Computed values

W3MoSi8 [C2/m], -0.75% uniaxial strain along [010] by DFT (PBEsol) → density of states within about 0.4 eV of the Fermi level 0.126 states/eV per atom, energy relative to the unstrained cell 0.972 meV/atom, uniaxial stress, positive in tension -2.994 GPa
Pb5C4Ge [R3m] by DFT-LDA → density of states within about 0.2 eV of the Fermi level 0.185 states/eV per atom
ZrTiSi2 [Pmn2_1], +0.5% (001) biaxial strain by rev-vdW-DF2 → density of states within about 0.2 eV of the Fermi level 0.289 states/eV per atom
RbAgO [P4/nmm] by PBE+D3(BJ) → calculated band gap 0.53 eV
rutile-type cobalt difluoride by r2SCAN0 → calculated smallest direct gap 6.570 eV, largest spin moment on one atom 2.810 μB [experiment: ordered moment = 2.57 μB (rutile, powder, for Co, neutron diffraction)]
GeBi2Sb2Te7 [P3m1], -0.8% biaxial strain in the (0001) plane by optB88-vdW → mean electron mass 0.13 electron masses
K3Ta2NbO9 [P4/mmm], +2% (110) biaxial strain by DFT (PBEsol) → energy relative to the unstrained cell 11.70 meV/atom, mean in-plane stress, positive in tension 7.316 GPa
YScSi [I4/mmm] by DFT (PBE) → energy of formation -0.67 eV per atom
YSc6GaN8 [C2/m] by DFT-LDA (remark: doubtful: it includes the strain energy of another functional's geometry) → energy of formation -2.04 eV per atom
TaVO5 [I4mm], on the lattice of TaNbO5 by PET-MAD-S 1.6 (machine-learned potential) (remark: without LO-TO splitting) → top optical phonon 881 cm⁻¹
CaF2-type nickel disilicide, [001] axis strained uniaxially by -2.4% by GFN1-xTB (tight binding) → lowest optical phonon at the zone centre (negative if imaginary) 164.6 cm⁻¹
Ru4GeSn3 [R3] by PET-MAD-S 1.6 (machine-learned potential) (remark: without LO-TO splitting) → top optical phonon 246 cm⁻¹
Ga4NPAs2 [I-4] by hybrid DFT (HSE06) → calculated band gap 1.26 eV
GeSiN2O [Cm], -1.5% (001) biaxial strain by HSE03 → calculated smallest direct gap 5.313 eV
Li3Cu4NbO8 [C2/m], [001] axis strained uniaxially by +2.4% by DFT (PBEsol) → lattice constant a 10.81 Å, lattice constant b 5.636 Å, lattice constant c 5.969 Å, density 5.341 g/cm³, mean distance to the nearest neighbour 1.986 Å, shortest distance from O to its first shell of neighbours 1.939 Å
SrCaZr2O6 [Cmmm] by hybrid DFT (HSE06) → calculated smallest direct gap 4.954 eV
Mn2CoAgSb2 [R3m] by DFT (PBE) → net moment 1.34 μB per atom
GaAlB2N4 [Cm], -1.5% uniaxial strain along [001] by MACE-MPA-0 (machine-learned potential) → volume 8.3 Å³ per atom
ZrWSi [P-62m] by TPSS → density of states within about 0.2 eV of the Fermi level 0.990 states/eV per atom
magnesium monosulfide [P6_3mc] by DFT (PBE) → volume 23.1 Å³ per atom [experiment: MgS (Fm-3m): volume = 17.61 Å³/atom (diffraction)]
CsPbICl2 [P4/mmm] by AM05 → volume 41.5 Å³ per atom
ZnSiN2 [P-6m2], at 3 GPa by r2SCAN+D3(BJ) → volume 11.1 Å³ per atom
pyrite-type iridium disulphide by DFT (PBEsol) → volume 15.2 Å³ per atom [experiment: IrS2 (Pnma): volume = 16.54 Å³/atom (diffraction)]
HfCrN2 [P4/mmm] by DFT (PBEsol) (remark: doubtful: it includes the strain energy of another functional's geometry) → energy of formation -1.24 eV per atom